First-principles data

Experimentally, unstrained Fe3Si (Fm-3m) has a volume of 11.24 Å³/atom (diffraction). According to DFT-PBEsol, triiron silicide (Fm-3m, #225) (uniaxial strain ∥ [001]: +1.2%) has a volume of 10.6 Å³/atom.
According to PET-OMAD-S (machine-learned potential), V3Si4Ge2 (C2, #5) has a volume of 13.0 Å³/atom.
According to DFT-PBEsol, CaPd5AlGa (I4mm, #107) has a volume of 15.5 Å³/atom.
According to DFT-PBEsol, Ti3Sn (Pmmn, #59) (uniaxial strain ∥ [001]: +2%) has a volume of 17.5 Å³/atom.
According to DFT-HSE06, NbP2 (C2/m) (-3% biaxial strain in the (010) plane) has a volume of 15.1 Å³/atom.
In the lab, unstrained HfTe5 (Cmcm) shows a volume of 32.95 Å³/atom (diffraction). At the rev-vdW-DF2 level, HfTe5 (Cmcm) (+1.5% uniaxial strain along [001]) shows a volume of 33.5 Å³/atom.
At the PET-OMAD-S (machine-learned potential) level, Mg2InSbO6 (R3, #146) (uniaxial strain ∥ [0001]: +1%) shows a volume of 11.4 Å³/atom.
At the SevenNet-0 (machine-learned potential) level, Mo15Co (Pm-3m, #221) shows a volume of 15.6 Å³/atom.
According to DFT-HSE06, Li2AgF3 (P-3m1, #164) (under an applied pressure of 3 GPa) has a volume of 9.8 Å³/atom.
At the Stillinger-Weber (force field) level, HgCd2S2Se (R3m, #160) shows a volume of 25.9 Å³/atom.
At the DFT-r2SCAN level, MoPd4 (I4/m) (+1% biaxial strain in the (001) plane) shows a volume of 15.0 Å³/atom.
At the PBEsol+SOC level, Ta3Pt (Cmmm, #65) (under an applied pressure of 8 GPa) shows a volume of 16.3 Å³/atom.
According to DFT-r2SCAN, SrBiF5 (Immm, #71) has a volume of 21.2 Å³/atom.
According to vdW-DF-cx, Lu6In2N (Fm-3m, #225) has a volume of 22.5 Å³/atom.
According to PET-OMat-S (machine-learned potential), NbMo2SiC4 (P3m1, #156) (P3m1 atomic arrangement with 40% mixed pairs) has a volume of 12.6 Å³/atom.
In experiments on GeTe (Fm-3m), the volume is 27.16 Å³/atom (diffraction). According to DFT-PBEsol, beta-germanium monotelluride has a volume of 25.8 Å³/atom.
According to PET-OMat-S (machine-learned potential), CaPtPdGe2 (I-4m2, #119) has a volume of 19.4 Å³/atom.
According to r2SCAN+rVV10, TaWRhNi5 (Amm2, #38) has a volume of 12.1 Å³/atom.
Measurements on Ta2O5 (Pmmm) find a volume of 12.73 Å³/atom (diffraction). According to DFT-PBEsol, tantala (Cmmm, #65) (relaxed from Cmmm) has a volume of 13.8 Å³/atom.
At the SCAN level, Mg3NbAu4 (P4/mmm, #123) shows a volume of 16.9 Å³/atom.
At the PET-MAD-S 1.6+D3(BJ) (machine-learned potential) level, CdZnTe2 (Pm, #6) shows a volume of 31.1 Å³/atom.
According to DFT-r2SCAN, CuAg3Zn2Si2S8 (P1, #1) has a volume of 20.0 Å³/atom.
Measurements on unstrained Mg3Nb6O11 (P-3m1) find a volume of 11.80 Å³/atom (diffraction). According to DFT-PBEsol, Mg3Nb6O11 (P-3m1, #164) (under biaxial strain of -0.75% in the (0001) plane) has a volume of 11.6 Å³/atom.
At the DFT-r2SCAN level, SrCoNi3O8 (R-3m, #166) shows a volume of 12.3 Å³/atom.
According to r2SCAN+D3(BJ), Ga3AlSe3S (P3m1, #156) (under an applied pressure of 3 GPa) has a volume of 22.1 Å³/atom.
According to MACE-MPA-0 (machine-learned potential), Ba2Ga2O5 (Imma) has a volume of 15.2 Å³/atom.
Experimentally, GaN (P63mc) has a volume of 11.52 Å³/atom (diffraction). According to optB88-vdW, gallium(III) nitride (P6_3/mmc, #194) has a volume of 16.1 Å³/atom.
In experiments on ZrSiO4 (I41/a) at ambient pressure, the volume is 10.09 Å³/atom (diffraction). At the CHGNet 0.3.0 (machine-learned potential) level, reidite (ZrSiO4) (I41/a) (at 4 GPa) shows a volume of 10.0 Å³/atom.
According to DFT-r2SCAN, LuNb2Al4 (I4/mmm) (+2% biaxial strain in the (001) plane) has a volume of 18.6 Å³/atom.
According to MACE-MPA-0 (machine-learned potential), In6N2P3As (P3m1, #156) has a volume of 23.2 Å³/atom.
According to DFT-r2SCAN, Ti10Zn8AlGa (I4/mmm, #139) has a volume of 15.3 Å³/atom.
At the vdW-DF2 level, EuAuTeF (P4/nmm, #129) (remark: doubtful: it relaxed to a cell whose proportions differ from the given one's by over 8%) shows a volume of 24.5 Å³/atom.